Simulation summary

ordered Ga₀.₅Al₀.₅As₀.₅Sb₀.₅ (P3m1, no. 156), biaxially strained by -1% in the (0001) plane / PBE+D4 / hole mass (harmonic mean over directions) 0.139 m_e / energy relative to the unstrained cell 2.425 meV/atom / mean in-plane stress, positive in tension -1.482 GPa
ordered W₀.₅Mo₀.₅SSe, nanosheet, biaxial strain ε_∥ = +2.25% / DFT-PBE / hole mass (harmonic mean over directions) 1.874 m_e / energy relative to the unstrained cell 14.40 meV/atom / mean in-plane stress, positive in tension 3.211 N/m
magnesium sulphide (P6₃mc, no. 186) / DFT (LDA) / hole mass (harmonic mean over directions) 0.723 m_e
alpha-zirconium nitride bromide, biaxially strained by +0.8% in the (001) plane / r2SCAN+D3(BJ) (remark: doubtful) / hole mass (harmonic mean over directions) 0.719 m_e
alpha-PbO2-type SnO2 (Pbcn) / GLLB-SC (remark: doubtful) / hole mass (harmonic mean over directions) 1.703 m_e
Ga₆AlP₂As₅ (R3m, no. 160) / DFT (LDA) / hole mass (harmonic mean over directions) 0.131 m_e
Cs₂CdSe₂O₆ (R3̄m, no. 166) / DFT-PBE (remark: doubtful) / hole mass (harmonic mean over directions) 3.266 m_e
rock-salt PbSe (Fm-3m) / LDA (VWN) (remark: doubtful: the gap is so narrow that the bands may be inverted) / hole mass (harmonic mean over directions) 0.110 m_e [experiment: hole mass 0.34 m_e (300 K)]
InAl₂P₃ (P3m1, no. 156) / DFT-PBEsol / hole mass (harmonic mean over directions) 0.298 m_e / shear modulus (Hill average) 40.24 GPa / Young's modulus (Hill average) 103.2 GPa / elastic constant C11 140.4 GPa / elastic constant C12 52.29 GPa
ordered GeS₀.₂Se₀.₂Te₀.₆ (Cm, no. 8), uniaxial strain ∥ [010]: +1% / DFT (LDA) (remark: doubtful) / hole mass (harmonic mean over directions) 0.126 m_e
ordered Sn₀.₅Si₀.₅O₂ (C2/m, no. 12), biaxially strained by +1% in the (100) plane / DFT-PBEsol (remark: doubtful) / hole mass (harmonic mean over directions) 3.326 m_e
ZrTi3O8 (P-4m2), -2.4% biaxial strain in the (110) plane / GLLB-SC (remark: doubtful) / hole mass (harmonic mean over directions) 2.502 m_e
Ba₃VMnO₈ (R3m, no. 160) / DFT-PBEsol / hole mass (harmonic mean over directions) 3.734 m_e / largest spin moment on one atom 1.575 μB
ScPbAsBr2 (P-6m2) / r2SCAN+rVV10 / hole mass (harmonic mean over directions) 1.168 m_e
ordered LiTa₀.₅Nb₀.₅O₃ (R3, no. 146), uniaxial strain ∥ [0001]: -1% / DFT-PBEsol / hole mass (harmonic mean over directions) 2.232 m_e / energy relative to the unstrained cell 0.720 meV/atom / uniaxial stress, positive in tension -2.123 GPa
cesium silver bismuth chloride double perovskite, biaxially strained by -1.2% in the (111) plane / GLLB-SC / hole mass (harmonic mean over directions) 0.470 m_e
hafnium disulphide (P3̄m1, no. 164), using the HfSe₂ cell parameters / rev-vdW-DF2 / hole mass (harmonic mean over directions) 0.932 m_e
CdPbSe₂ (P3m1, no. 156) / DFT-PBEsol (remark: doubtful) / hole mass (harmonic mean over directions) 0.601 m_e
ordered Ba₀.₅Ca₀.₅HfO₃ (P4/mmm, no. 123) / SCAN (remark: doubtful) / hole mass (harmonic mean over directions) 1.317 m_e
Mg2Zn3O5 (Cm), -0.5% biaxial strain in the (001) plane / AM05 (remark: doubtful) / hole mass (harmonic mean over directions) 0.747 m_e
InGaAl2S5O (P1), +3% biaxial strain in the (001) plane, other dimensions held / DFT (r2SCAN) (remark: doubtful) / hole mass (harmonic mean over directions) 1.086 m_e
In3AlP2As2 (Cm), -1% biaxial strain in the (001) plane / vdW-DF-C09 / hole mass (harmonic mean over directions) 0.129 m_e
ordered Mg₀.₂₅Zn₀.₇₅S₀.₅Te₀.₅ (P3m1, no. 156) / DFT (r2SCAN) / hole mass (harmonic mean over directions) 0.317 m_e
ordered Cd₀.₂₅Zn₀.₇₅S₀.₇₅Se₀.₂₅ (P3m1, no. 156) / PBE+D3(BJ) / hole mass (harmonic mean over directions) 0.347 m_e
Bi5SbSeTe8, sheet, -1% biaxial strain in its plane / DFT (r2SCAN) / hole mass (harmonic mean over directions) 0.663 m_e / energy relative to the unstrained cell 1.691 meV/atom / mean in-plane stress, positive in tension -0.810 N/m
LaLuTaNbO₈ (P2, no. 3), biaxially strained by -1% in the (010) plane / AM05 / hole mass (harmonic mean over directions) 1.950 m_e
ordered InSe₀.₅S₀.₅ (Pnma, no. 62) / r2SCAN+D3(BJ) / hole mass (harmonic mean over directions) 0.295 m_e / energy relative to the Pm order 0.552 meV/atom
NaMnBi (P4/nmm), +1.5% biaxial strain in the (110) plane / DFT-PBE / hole mass (harmonic mean over directions) 0.238 m_e / largest spin moment on one atom 3.732 μB / energy relative to the unstrained cell 1.588 meV/atom / mean in-plane stress, positive in tension 0.710 GPa [experiment: unstrained NaMnBi (P4/nmm): ordered moment 4.5 μB (powder, for Mn, 16 K, neutron diffraction)]
baddeleyite-type titania (P2₁/c, no. 14) / DFT-PBEsol (remark: doubtful) / hole mass (harmonic mean over directions) 2.897 m_e [experiment: TiO2 (anatase, I41/amd): hole mass 0.8 m_e]
tantalum(V) oxide (Cmmm, no. 65), strained +1.5% in shear between [010] and [100] / DFT-PBE (remark: doubtful) / hole mass (harmonic mean over directions) 2.006 m_e
CuBiAsCl (P3m1, no. 156) / PBE+D3(BJ) / hole mass (harmonic mean over directions) 0.807 m_e
ordered Hf₀.₅Zr₀.₅O₂ (Pc, no. 7), at 12 gigapascals / DFT (r2SCAN) / hole mass (harmonic mean over directions) 1.629 m_e